First-principles data

When Ba4AsTe2I (I4/mmm) (on the lattice of Ba4SbTe2I) is calculated with PET-MAD-S 1.6 (machine-learned potential), the shear modulus (Hill average) is 15.09 GPa, the Young's modulus (Hill average) is 37.09 GPa, the elastic constant C11 is 56.40 GPa, the elastic constant C12 is 7.64 GPa, the elastic constant C13 is 7.91 GPa and the elastic constant C33 is 46.02 GPa.

When Be3 S5 Se2 Zn4 (R3m) (+2.25% shear strain between [1-100] and [0001]) is calculated with DFT (PBEsol), the calculated smallest direct gap is 2.600 eV.

We ran DFT (PBEsol) on Nb1 O4 Ti1 (I-4m2) and found that its density of states within about 0.2 eV of the Fermi level is 0.633 states/eV per atom, its spin polarisation near the Fermi level is 51.88 % and its largest spin moment on one atom is 0.391 μB.

We ran DFT (PBEsol) on BaVO3 (Pm-3m) (-3% uniaxial strain along [111]) and found that its lattice constant a is 3.877 Å, its density is 6.736 g/cm³, its mean distance to the nearest neighbour is 2.093 Å, its shortest distance from Ba to its first shell of neighbours is 2.708 Å, its longest distance from Ba to its first shell of neighbours is 2.775 Å and its mean transverse strain is 0.678 %. Experimentally, unstrained BaVO3 (Pm-3m) has a = 3.943 Å (295 K, Rietveld analysis of diffraction data).

When O6 Sr2 Ta1 Zr1 (Fm-3m) is calculated with r2SCAN meta-GGA, the density of states within about 0.2 eV of the Fermi level is 0.192 states/eV per atom.

When N-niobium pentoxide (C2/m) (-1.5% biaxial strain in the (100) plane) is calculated with DFT (PBEsol), the calculated band gap is 1.83 eV. Experiment gives unstrained Nb2O5 (amorphous) a band gap of 3.4 eV.

When Fe1 Pb1 Zr1 (Ima2) is calculated with r2SCAN meta-GGA, the calculated band gap is 0.00 eV.

When C46H44N6Se2 (P-1) is calculated with r2SCAN+D3(BJ) (remark: doubtful), the hole mass (harmonic mean over directions) is 0.905 m_e.